crystal, space group, case, theory, remark, volume [Å³/atom], observed
Sn3Pb3S2Se4, C2, -1% biaxial strain in the (010) plane, GGA-PBEsol, -, 26.1, -
MgLiCuSnS₄, I4̄, +3% biaxial strain parallel to (001), GGA-PBEsol, -, 21.3, -
BaCaMgTe3, Cmcm, -, r2SCAN meta-GGA, -, 35.0, -
Ba₃CaTe₄, Cmmm, -, HSE06 hybrid DFT, -, 40.9, -
WCoGe, P63mc, -, GGA-PBEsol, -, 13.3, -
Y₂HfAs₃, P3̄m1, -, PET-OMAD-S (machine-learned potential), -, 21.9, -
TaTiN2, P-62m, -, DFT-LDA, -, 9.9, -
YNi2Si2, I4/mmm, +1% biaxial strain in the (110) plane, PET-OMAD-S (machine-learned potential), -, 14.7, unstrained YNi2Si2 (I4/mmm): volume = 14.97 Å³/atom (diffraction)
Mg₂Hf₂AsP₃, Pm, P = 6 GPa, MACE-MPA-0 (machine-learned potential), -, 18.0, -
Sn₃Si₂, Imm2, uniaxial strain ε = -0.5% along [010], HSE06 hybrid DFT, -, 28.4, -
KCa₂TaO₅, Immm, -, HSE06 hybrid DFT, -, 14.4, -
Mg₂NBr, R3̄m, -, DFT-LDA, -, 14.8, -
AuBS₂, I4̄2d, -, DFT-LDA, -, 15.3, -
Ca₂CdO₃, P3̄m1, -, r2SCAN meta-GGA, -, 13.6, -
ZrSe₂, I4̄2d, -, r2SCAN meta-GGA, -, 34.1, -
MgBeSi₂P₄, I4̄, -, PET-OMAD-S (machine-learned potential), -, 18.6, -
Cu₂Al₃, P3̄m1, uniaxial strain ε = -1% along [112̄0], TM, -, 14.3, -
RbNa₂TaSe₄, I4̄2m, P = 4 GPa, r2SCAN meta-GGA, -, 27.4, -
A15 V₃Sn, -, uniaxial strain ε = -0.5% along [110], r2SCAN+rVV10, -, 14.9, unstrained V3Sn (Pm-3n): volume = 15.39 Å³/atom (diffraction)
SnB₂TiS₆, R3̄, -0.5% biaxial strain parallel to (0001), HSEsol, -, 19.5, -
Ta₃NbRh₄, I4/mmm, -, r2SCAN meta-GGA, -, 15.6, -
Si₂CN₄, Aea2, -0.5% biaxial strain parallel to (001), SevenNet-0+D3(BJ) (machine-learned potential), -, 13.2, -
CsSrTlCl₆, P312, -, r2SCAN meta-GGA, -, 38.1, -
WO₃, P4/nmm, -3.6% biaxial strain parallel to (100), GGA-PBEsol, doubtful: the cell's symmetry or starting geometry may have kept it from a lower structure, 13.5, unstrained WO3 (P4/nmm): volume = 13.83 Å³/atom (diffraction)
AgAuIn₂Te₄, Fmm2, -, PET-MAD-S 1.6+D3(BJ) (machine-learned potential), -, 32.8, -
SrTiF5, C2/c, -, r2SCAN meta-GGA, -, 16.5, -
SrCaIn₄O₈, F4̄3m, -, r2SCAN+D3(BJ)-ATM, -, 14.6, -
stannite-type Ag₂ZnSnS₄, -, -1% biaxial strain parallel to (110), HSE06 hybrid DFT, -, 23.0, -
Cs₂AuBr, R3̄m, -, vdW-DF2, -, 51.5, -
SrGaH₅, F4̄3m, -, PET-OMAD-S+D3(BJ) (machine-learned potential), -, 9.6, -
orthorhombic RuB₂, -, +1% biaxial strain parallel to (100), r2SCAN meta-GGA, -, 9.1, unstrained RuB2 (Pmmn): volume = 8.97 Å³/atom (diffraction)
In₂Te, C2/m, -, GGA-PBEsol, -, 29.4, -